First-principles data

According to rev-vdW-DF2+U, substitutional nitrogen on the oxygen site in tetragonal lanthanum vanadate [I4₁/amd, No. 141] (12.5% N) has a total spin moment per cell of 1 μ_B and a maximum spin magnetic moment on a single atom of 0.520 μ_B. As measured, MgCr2O4 (Fd-3m) has a band gap of 3.47 eV (nanostructure, UV-vis absorbance). At the PBE level, substitutional antimony on the magnesium site in magnesium chromite (MgCr₂O₄) [I4₁/amd, No. 141] (1 in 4) shows a theoretical max. energy gap near E_F of 0.872 eV and a theoretical HOMO-LUMO energy gap ΔE_HL of 0.000 eV. According to HSE06+D3(BJ), Al₄PAs₂Sb [P3m1, No. 156] has a theoretical max. energy gap near E_F of 1.229 eV and a theoretical HOMO-LUMO energy gap ΔE_HL of 1.229 eV. According to r2SCAN, a neutral vacant iron site (next to 3 Co, 10 Fe and 1 Pt) in PtCoFe₆ [R3̄m, No. 166] (32-atom cell) has an electronic DOS in a window of about ±0.4 eV centered on the Fermi energy of 0.464 states/eV per atom, a DOS spin polarization near E_F of -46.49 %, a total spin moment per cell of 73.27 μ_B and a maximum spin magnetic moment on a single atom of 2.999 μ_B. At the PBEsol level, In₂Al₃As₃P₂ [Imm2, No. 44] shows a heat of formation of -0.36 eV/atom. At the PBEsol level, orthorhombic platinum silicide(100) surface (5.6 Å film) shows an electronic DOS in a window of about ±0.2 eV centered on the Fermi energy of 0.555 states/eV per atom. According to PBEsol, ZrGa2-type TiAl₂(010) surface (6.0 Å film) has an electron work function of 4.32 eV. At the GFN1-xTB (tight binding) level, MoW2VS8 [Pmm2] (remark: doubtful: it relaxed to a cell whose proportions differ from the given one's by over 8%) shows a V/N of 16.7 Å³/atom. According to HSE06@PBE, CdZn₄SSe₄(100) surface [Imm2, No. 44] (6.1 Å film) has an electron affinity χ of 3.71 eV. At the r2SCAN level, CsYHgSe₃(110) surface [Cmcm, No. 63] (4.1 Å film) shows an ionization potential of 5.06 eV. Experiment gives bulk Sr2MgB2O6 (C2/m) an optical gap of 7.21 eV (single crystal, UV cut-off edge in transmission). At the PBEsol level, Sr₂MgB₂O₆(100) surface [C2/m, No. 12] (3.9 Å film) shows a theoretical E_g of 2.74 eV. As measured, Ge (Fd-3m) has a volume of 22.63 Å³/atom (diffraction). At the PBE level, diamond-cubic germanium [Fd3̄m, No. 227] shows a V/N of 24.0 Å³/atom. At the LDA level, a neutral nitrogen interstitial in Ga₂NP [P3m1, No. 156] (36-atom cell, from the pure elements) (remark: doubtful: it includes the strain energy of another functional's geometry) shows a ΔE_f of 1.79 eV. According to PBE, a neutral vacant oxygen site (site 4 of 4) in SnHf₃O₈ [P3m1, No. 156] (36-atom cell, from the pure elements) (remark: doubtful: it includes the strain energy of another functional's geometry) has a ΔE_f of 2.48 eV. At the PBE level, SrCu₂O₃(100) surface [Pmmn, No. 59] (8.0 Å film) (remark: doubtful: the gap is so narrow that the bands may be crossed or inverted) shows a theoretical E_g of 0.02 eV. According to PBEsol, N substituting for S in CdHgSTe [R3m] (1 in 7) has a lattice parameter a of 4.287 Å, a lattice parameter c of 21.59 Å, a mean dopant-site bond length (CN = 4) of 2.191 Å and a change in cell volume per atom of -3.477 %. At the vdW-DF-C09 level, O substituting for C in Hf3CN2 [P-3m1] (1 in 4) shows an electronic DOS in a window of about ±0.4 eV centered on the Fermi energy of 0.274 states/eV per atom. According to PBE+D3(BJ), a sheet of ZnIn2S4 (under +1.2% of biaxial strain in its plane) (remark: doubtful) has an electron work function of 4.42 eV. At the PET-OMAD-S (machine-learned potential) level, Tl₃AsSeS₂ [Cm, No. 8] shows a bulk modulus B_0 of 25 GPa. According to PBE+D3(BJ), substitutional cadmium on the gallium site (next to 1 Ga and 3 Se) in Ga₂TeSe [R3m, No. 160] (1 in 14) (remark: doubtful) has a substitution energy E_sub of 0.41 eV. At the PBE+D3 level, a neutral Se interstitial in Al2SeS [P-6m2] (32-atom cell, from the pure elements) shows a ΔE_f of -0.09 eV. According to PBE, TaWN₂(112̄0) surface [P3m1, No. 156] (4.5 Å film) (remark: doubtful: the cells may differ in a second way, such as a distortion that only some of them made, so their differences needn't come from the stated change) has an electronic DOS in a window of about ±0.2 eV centered on the Fermi energy of 0.341 states/eV per atom. Measurements on CuGaSe2 (I-42d) find an electron affinity of 4 eV. According to PBE, chalcopyrite copper gallium diselenide(110) surface [I4̄2d, No. 122] (7.8 Å film) has an electron affinity χ of 3.85 eV. At the PBEsol level, the (100) surface of WMo [Cmmm] (4.7 Å film) shows an average distance from each atom to its closest neighbor of 2.642 Å, a separation of the film's two opposite outermost atomic planes of 2.956 Å and a shortest interatomic distance of 2.629 Å.